| Compound | Space group | Functional | Remark | Result | measured |
|---|---|---|---|---|---|
| Fe2Hf3Ta2O13 | C2/m | DFT-PBE | - | computed band gap 0.3 eV | - |
| GdZrN2 | R-3m | DFT-PBE | - | density 8.49 g/cm³; energy above competing phases -42 meV/atom; cohesive energy 6.80 eV/atom; states at Fermi level 0.30 per eV per atom | - |
| CoSbTe | P2_13 | DFT-r2SCAN | - | density 8.39 g/cm³; cohesive energy 3.32 eV/atom | CoSbTe (marcasite type, Pnnm): density = 8.11 g/cm³ (298 K, X-ray density) |
| TiRuAs | Ima2 | r2SCAN+rVV10 | - | formation energy -0.8 eV/atom | - |
| Be3CoN3 | P63/mmc | DFT-r2SCAN | - | volume 7 Å³/atom | - |
| SrTl | Pm-3m | DFT-PBE | - | computed band gap 0.0 eV | - |
| CoMoCl5 | C2/m | r2SCAN+U | - | largest atomic moment 2.64 μB; magnetisation 0.00 T; lead of parallel spins over the best other order -8 meV per magnetic atom | - |
| ordered Hg0.5Cd0.5Te | Pbam | r2SCAN+rVV10 | - | computed band gap 0.8 eV | - |
| cesium antimonide | P6_3/mmc | HSE06+D3 | - | computed least direct gap 0.44 eV; density 4.75 g/cm³; energy above competing phases 87 meV/atom | Cs3Sb (alloy, Fd-3m): band gap = 1.6 eV (300 K); Cs3Sb (phase not stated): density = 4.54 g/cm³ (X-ray density) |
| Re6OsB3 | P6_3mc | DFT-r2SCAN | - | volume 12 Å³/atom | - |
| TlAgSnTe4 | I-4 | r2SCAN+rVV10 | - | volume 34 Å³/atom | - |
| PrRu2Al2B | P4/mmm | DFT-PBE | 4f moments left out | net magnetic moment 0.0 μB/atom | - |